Simulation summary

At the DFT (r2SCAN) level, Y3Ni19B10(311) surface (C2/m, #12) (ISPIN = 1) shows a surface energy per unit area of 2.29 J m⁻².
At the DFT (r2SCAN) level, Ti6Tl2O (I4/mmm, #139) shows a density of 8.04 g cm⁻³, an energy relative to competing phases of 19 meV atom⁻¹, a crystal binding energy relative to isolated atoms of 4.59 eV/atom and a total density of states (TDOS) at E_F of 0.26 per eV per atom.
At the r²SCAN+rVV10 level, CsNdHgTe3 (Cmcm, #63) (remark: 4f levels left out) shows a calculated VBM–CBM gap of 1.27 eV.
At the DFT (r2SCAN) level, Th2Mn12P7 (P-6, #174) shows a density of 7.28 g cm⁻³, an energy relative to competing phases of 7 meV atom⁻¹, a crystal binding energy relative to isolated atoms of 4.26 eV/atom and a total density of states (TDOS) at E_F of 0.52 per eV per atom.
At the r²SCAN+rVV10 level, the neutral V_Bi defect in RbBiS2 (R-3m, #166) (in the bismuth-rich limit) shows an energy of formation of 3.92 eV.
At the r²SCAN+D4 level, AgP3Se6(001) surface (C2, #5) shows a surface energy per unit area of 0.13 J m⁻².
According to DFT (r2SCAN), ZrTi3Ge2 (I4mm, #107) has a modulus of rigidity (G) of 71 GPa and an E-modulus of 180 GPa.
According to r²SCAN+rVV10, AgMg2AlTe4 (I-42m, #121) has a K_0 of 43 GPa.
According to r²SCAN+rVV10, chalcopyrite-type ZnSiP2(101) surface has a surface energy per unit area of 1.21 J m⁻².
At the r²SCAN+rVV10 level, β-V2O5(001) surface (P2_1/m, #11) shows a valence band maximum below the vacuum level of 9.09 eV.
According to hybrid DFT (HSE06), Al4AsP3 (Amm2) has a calculated VBM–CBM gap of 2.00 eV.
According to DFT (r2SCAN), CaMn4Al8 (I4/mmm, #139) has an rms Fermi velocity of 1.97 10⁵ m/s.
According to r²SCAN+rVV10, Mn3(PO4)2(010) surface (P2_1/c, #14) has a surface energy per unit area of 0.75 J m⁻².
According to r²SCANh, In2GeSe4 (C2/m, #12) has a calculated smallest direct gap of 1.18 eV, a calculated band gap in the presence of spin-orbit coupling of 0.70 eV, a density of 5.81 g cm⁻³ and an energy relative to competing phases of 92 meV atom⁻¹.
At the DFT (r2SCAN) level, the (01-12) surface of Ti3MoIr2 (P-3m1) shows a surface energy per unit area of 3.11 J m⁻².
According to DFT (r2SCAN), Ca2Co12P7 (P-6) has a density of 6.72 g cm⁻³, an energy relative to competing phases of -26 meV atom⁻¹, a crystal binding energy relative to isolated atoms of 4.64 eV/atom and a total density of states (TDOS) at E_F of 0.23 per eV per atom.
At the DFT (r2SCAN) level, LaMg6Ge2(01-13) surface (P-3m1, #164) (remark: on (01−13), next to Ge and La) shows an energy barrier for dissociating gaseous H2 on the surface (r²SCAN) of 0.685 eV, a r2SCAN activation energy for dissociation of adsorbed H2 of 0.79 eV and a TS energy for H2 bond scission calculated with the r2SCAN meta-GGA of 0.68 eV.
According to DFT (r2SCAN), HfTi2N4 (Cmcm, #63) has an E_form of -1.74 eV/atom.
According to DFT (r2SCAN), Hf4TaOs5(105) surface (P4/mmm, #123) has an electron work function of 4.62 eV.
According to DFT (r2SCAN), NdVGe3 (P63/mmc) has an E_form of -0.57 eV/atom.
According to DFT (r2SCAN), Sr2NdMn2O7 (I4/mmm) has an equilibrium crystal shape (ECS) elongation of 1, a flatness of the crystal's equilibrium form of 1.45, a Wulff area fraction of the main facet family of 43 %, a Wulff-averaged surface energy of 0.97 J m⁻², an E_form (5 nm NP) of -2.764 eV/atom and a sphericity of the equilibrium crystal shape of 0.85.
According to r²SCAN+rVV10, Ge2TeS (R3m, #160) has an average volume per atom of 23.8 Å³/atom.
According to DFT (r2SCAN), a dilute V impurity in hexagonal Nb5Si3 has a solution energy of V relative to its pure element of -0.42 eV, a heat of solution of vanadium at its solubility limit of 0.11 eV and a V solute misfit volume ΔV of -6.2 Å^3.
At the RPA, on RPBE's structures level, CaRh4P3(001) surface (P4/mmm, #123) shows a CO adsorption energy E_ads calculated within the random-phase approximation (RPA) of -0.90 eV.
According to DFT (r2SCAN), rock-salt CaTe (Fm-3m) has a modulus of rigidity (G) of 26 GPa and an E-modulus of 65 GPa.
At the DFT (r2SCAN) level, Pt5Ge(023) surface (C2/m, #12) shows an electron work function of 5.44 eV.
At the DFT (r2SCAN) level, Sr2Rh3Cu(0001) surface (R-3m, #166) shows a surface energy per unit area of 0.96 J m⁻².
At the r²SCAN+rVV10 level, 1T-NiTe2 shows an E_exf per unit area of 36.0 meV/Å^2.
At the hybrid DFT (HSE06) level, DyCuW2O8 (P2/c, #13) (remark: 4f levels left out) shows a calculated smallest direct gap of 2.28 eV and a calculated band gap in the presence of spin-orbit coupling of 2.04 eV.
At the the study of doping limits (r²SCAN+rVV10, against HSE06's band edges) level, SrCa2P2 (P-3m1, #164) shows an n-type doping limit below the conduction band minimum of -0.49 eV, a p-type pinning level E_pin − E_VBM of 0.50 eV and a larger of the n-type and p-type doping limits of 0.50 eV.
At the DFT (r2SCAN) level, MgPt2 (I4_1/amd, #141) shows a density of 14.93 g cm⁻³, an energy relative to competing phases of 0 meV atom⁻¹, a crystal binding energy relative to isolated atoms of 5.08 eV/atom and a total density of states (TDOS) at E_F of 0.37 per eV per atom.
At the r²SCANh level, YPtSb (F-43m) shows an average volume per atom of 23.6 Å³/atom. Experiment gives YPtSb (F-43m) a volume of 23.05 Å³/atom (diffraction).